Computed values

At the SevenNet-0 (machine-learned potential) level, LiSbZr2O6 (P4/mmm, No. 123) (remark: without LO-TO splitting) shows a highest-frequency Γ mode without LO–TO splitting of 763 cm⁻¹. According to PET-MAD-S 1.6 (machine-learned potential), Ti2HfN3 (P-3m1, No. 164) (remark: without LO-TO splitting) has a highest-frequency Γ mode without LO–TO splitting of 561 cm⁻¹. According to MACE-MPA-0 (machine-learned potential), AlZnPdLu (F-43m, No. 216) (remark: without LO-TO splitting) has a highest-frequency Γ mode without LO–TO splitting of 213 cm⁻¹. According to SevenNet-l3i5 (machine-learned potential), PtW2 (Fm-3m, No. 225) (on the lattice of W2Ni) (remark: without LO-TO splitting) has a highest-frequency Γ mode without LO–TO splitting of 212 cm⁻¹. At the DFT-PBEsol level, RuAl (P-6m2) (remark: without LO-TO splitting) shows a highest-frequency Γ mode without LO–TO splitting of 394 cm⁻¹. According to DFT (LDA), NiSi2 (Fm-3m) (remark: without LO-TO splitting) has a highest-frequency Γ mode without LO–TO splitting of 343 cm⁻¹. According to PET-OMAD-S (machine-learned potential), chalcopyrite copper gallium diselenide (I-42d, No. 122) (+1.6% biaxial strain in the (001) plane) (remark: without LO-TO splitting) has a highest-frequency Γ mode without LO–TO splitting of 233 cm⁻¹. When unstrained CuGaSe2 (I-42d) is measured, the highest zone-centre phonon is 257 cm⁻¹ (polarised infrared reflectivity). According to DFT (LDA), Ge5C (P-62m, No. 189) (remark: without LO-TO splitting) has a highest-frequency Γ mode without LO–TO splitting of 883 cm⁻¹. According to PET-OMAD-S+D3(BJ) (machine-learned potential), ordered AlP0.6As0.4 (I-4m2, No. 119) (remark: without LO-TO splitting) has a highest-frequency Γ mode without LO–TO splitting of 470 cm⁻¹. At the r2SCAN+SOC level, elpasolite YNaCs2Br6 (remark: without LO-TO splitting) shows a highest-frequency Γ mode without LO–TO splitting of 199 cm⁻¹. At the PET-OMAD-S (machine-learned potential) level, AlGaAsSb (P3m1, No. 156) (remark: without LO-TO splitting) shows a highest-frequency Γ mode without LO–TO splitting of 342 cm⁻¹. According to PBE+D3(BJ), ZrTiS2Se2 (P3m1) (-4.5% biaxial strain in the (0001) plane, other dimensions held) (remark: without LO-TO splitting) has a highest-frequency Γ mode without LO–TO splitting of 380 cm⁻¹.